cristobalite-type BAsO4 [I-4], at 10 GPa; PBEsol (remark: doubtful); directionally averaged hole effective mass (harmonic mean) 2.600 m_0
tetragonal Ca2ZnP2 [#139]; PBEsol+D3(BJ); average volume per atom 24.0 A^3/atom
zinc-blende ZnS [F-43m], +4.5% shear strain between [001] and [110]; PBEsol; calculated direct band gap 1.945 eV [measured: unstrained ZnS (sphalerite, F-43m): band gap = 3.6 eV]
tetragonal RhCuAl4 [#97]; optB88-vdW (remark: doubtful); DOS near EF (about ±0.2 eV) 0.396 states/eV per atom
rocksalt LaS, -2% biaxial strain in the (001) plane; PBEsol; calculated density 6.017 g/cm3; average nearest-neighbor distance 2.845 Å; shortest S nearest-neighbour distance 2.845 Å; maximum first-shell bond length around sulfur 2.915 Å; εzz (z normal to the (001) plane) 0.413 % [measured: unstrained LaS (cubic, Fm-3m): density = 5.75 g/cm³]
tetragonal GeSi7 [#115]; PBEsol; elastic stiffness constant C13 60.07 GPa; elastic stiffness constant C33 151.2 GPa; elastic stiffness constant C44 72.84 GPa; Hill-averaged Poisson ratio 0.227; empirically estimated Vickers hardness 9.143 GPa; longitudinal wave velocity of the polycrystalline aggregate 7.903 km/s
cubic CaTl [#221], on the lattice of CaHg; WC; DOS near EF (about ±0.2 eV) 0.438 states/eV per atom
trigonal Li2F [#164]; PBEsol; calculated density 1.533 g/cm3; average nearest-neighbor distance 2.020 Å; a-axis lattice constant 2.859 Å; cell length c 5.029 Å; average distance from the Li site to its 3 nearest neighbors 2.020 Å
orthorhombic WMoGeSi [#25]; r2SCAN+SOC; DOS near EF (about ±0.2 eV) 0.340 states/eV per atom; mean Fermi velocity ⟨vF⟩ 4.112 10⁵ m/s
orthorhombic GaInSb2 [#21]; MS2; heat of formation 0.00 eV per atom
CsAu [Pm-3m], -3.6% uniaxial strain along [001]; PBE+D3(BJ); average volume per atom 37.9 A^3/atom [measured: unstrained CsAu (Pm-3m): volume = 38.60 Å³/atom (293 K, diffraction)]
hexagonal diamond Si [P63/mmc], +3% biaxial strain in the (0001) plane; PET-OMAD-S (machine-learned potential); energy relative to the unstrained structure 20.98 meV atom⁻¹; average in-plane stress (tensile positive) 5.491 GPa
hexagonal TiWAlC [#187]; PBEsol; elastic stiffness constant C33 321.0 GPa; elastic stiffness constant C44 138.3 GPa; Hill-averaged Poisson ratio 0.223; longitudinal wave velocity of the polycrystalline aggregate 6.474 km/s; isotropic aggregate VS 3.865 km/s; elastic Debye temperature θD 538.9 K
cubic KTaO3 [#221], -2% biaxial strain in the (001) plane; r2SCAN; calculated density 7.209 g/cm3; average nearest-neighbor distance 2.131 Å; shortest O nearest-neighbour distance 1.958 Å; maximum first-shell bond length around oxygen 2.013 Å; εzz (z normal to the (001) plane) 0.761 % [measured: unstrained KTaO3 (cubic perovskite, Pm-3m): density = 7.022 g/cm³ (calculated from crystal structure)]
trigonal ScInN2 [#156], +3.6% biaxial strain in the (0001) plane, other dimensions held; GW (G0W0 from PBE); calculated direct band gap 1.845 eV
hexagonal FeSb [#194]; LAK (remark: not the ground state); DOS near EF (about ±0.2 eV) 1.275 states/eV per atom; mean Fermi velocity ⟨vF⟩ 1.959 10⁵ m/s; DOS spin polarization near EF -74.19 %; largest local magnetic moment (spin contribution) 3.000 μ_B
monoclinic Ga2AlP2Sb [#8]; PET-OMat-S+D3(BJ) (machine-learned potential); lowest zone-centre optic mode frequency (negative when imaginary) 69.82 1/cm
rocksalt CdO; PBEsol; longitudinal wave velocity of the polycrystalline aggregate 5.089 km/s; isotropic aggregate VS 2.450 km/s; elastic Debye temperature θD 348.5 K [measured: Debye temperature = 415 K (cubic)]
LiI [Fm-3m]; PBEsol; average volume per atom 25.7 A^3/atom [measured: volume = 27.00 Å³/atom (diffraction)]
B2 ScRu [#221]; LDA; elastic stiffness constant C44 49.94 GPa; Hill-averaged Poisson ratio 0.340; longitudinal wave velocity of the polycrystalline aggregate 5.690 km/s; isotropic aggregate VS 2.801 km/s; elastic Debye temperature θD 375.8 K
trigonal ZrSiC2 [#156]; TASK (remark: doubtful); directionally averaged hole effective mass (harmonic mean) 0.361 m_0
monoclinic Mg4Te3Se [#8]; PBEsol; electron band mass 0.20 m_0
hexagonal Be [#194], at 10 GPa; MACE-MPA-0 (machine-learned potential); average volume per atom 7.4 A^3/atom [measured: Be (P63/mmc) at ambient pressure: volume = 8.11 Å³/atom (diffraction)]
V [Im-3m], +0.75% biaxial strain in the (110) plane; MEAM (force field); average volume per atom 14.0 A^3/atom [measured: unstrained V (Im-3m): volume = 13.85 Å³/atom (300 K, diffraction)]